First-principles data

crystal  space group  system  functional  remark  result  experiment
ordered SnS1.25Se0.75  P3m1  +2.4% biaxial strain in the (0001) plane  PBE+D3(BJ)  -  calculated band gap 0.52 eV  unstrained SnS1.25Se0.75 (alloy, P-3m1): optical gap = 1.71 eV (300 K, piezoreflectance)
Li2CaSi2O6  R-3  -  DFT-LDA  -  hole mass (harmonic mean over directions) 3.594 m_e  -
gallium(II) telluride  P63/mmc  on the lattice of GaSe  DFT-LDA  -  density of states within about 0.2 eV of the Fermi level 0.078 states/eV per atom  -
Ga2LuAlO6  R3  -1% uniaxial strain along [0001]  SevenNet-l3i5 (machine-learned potential)  -  volume 10.4 Å³/atom  -
Ti2SnO6  C2  -  r2SCAN meta-GGA  -  volume 17.7 Å³/atom  -
PbGa  I-4m2  -  DFT (PBE)  -  mean Fermi velocity 10.14 10⁵ m/s  -
ordered Ge1.5Si1.5N4  Pm  -0.75% biaxial strain in the (001) plane  r2SCAN meta-GGA  doubtful  hole mass (harmonic mean over directions) 1.466 m_e  -
MgAl2ZrO6  Imm2  -  DFT-LDA  -  hole mass (harmonic mean over directions) 1.281 m_e  -
indium  Pm-3m  at 1 GPa  DFT (PBEsol)  -  density of states within about 0.4 eV of the Fermi level 0.506 states/eV per atom  -
Cu3Au-type NbIr3  -  -  DFT (PBE)  -  volume 15.1 Å³/atom  volume = 14.75 Å³/atom (diffraction)
PbAl2HfO6  Imm2  -  HSE06@PBE  -  calculated band gap 4.52 eV  -
ordered LuIn0.5Ga0.5Se3  P-6m2  at 3 GPa  PET-OMAD-S+D3(BJ) (machine-learned potential)  -  volume 24.4 Å³/atom  -
HfO2  P42/nmc  +3% biaxial strain in the (001) plane  DFT (PBEsol)  doubtful  hole mass (harmonic mean over directions) 1.335 m_e; energy relative to the unstrained cell 34.56 meV/atom  -
rock salt calcium selenide  Fm-3m  +3.38% shear strain between [001] and [110]  B3PW91  -  calculated band gap 3.30 eV  unstrained CaSe (NaCl type, Fm-3m): band gap = 3.85 eV (single crystal, 2 K, indirect, X conduction band to Γ valence band)
HgPbO3  R32  +2% biaxial strain in the (0001) plane, other dimensions held  DFT (PBE)  -  energy relative to the unstrained cell 9.235 meV/atom; mean in-plane stress, positive in tension 4.980 GPa  -
ordered In0.2Ga0.4Al0.4N  R3m  -  DFT (PBEsol)  -  lowest optical phonon at the zone centre (negative if imaginary) 68.51 cm⁻¹  -
ordered Ta1.5Nb0.5O5  Amm2  at 3 GPa  PET-MAD-S 1.6 (machine-learned potential)  -  volume 16.6 Å³/atom  -
ordered Sc0.6Al0.4N  R-3m  -  DFT (PBE)  -  mean electron mass 0.32 m_e  -
In2GaP3  P3m1  +2% biaxial strain in the (0001) plane  MACE-MPA-0 (machine-learned potential)  -  volume 25.5 Å³/atom  -
NbVC2  P4/mmm  -  AM05  doubtful: it includes the strain energy of another functional's geometry  energy of formation -0.49 eV/atom  -
CsKH6SnO6  R3  +3% biaxial strain in the (0001) plane, other dimensions held  r2SCAN meta-GGA  -  calculated smallest direct gap 4.249 eV  -
anti-CdI2-type dititanium oxide  P-3m1  -  GFN1-xTB (tight binding)  -  density of states within about 0.2 eV of the Fermi level 2.029 states/eV per atom; mean Fermi velocity 0.802 10⁵ m/s  -
WSiC2  P63mc  -  PET-OMat-S (machine-learned potential)  without LO-TO splitting  top optical phonon 802 cm-1  -
CaCdZn2O4  Amm2  -1.5% biaxial strain in the (010) plane  DFT (PBEsol)  -  hole mass (harmonic mean over directions) 0.613 m_e; energy relative to the unstrained cell 3.827 meV/atom; mean in-plane stress, positive in tension -2.512 GPa  -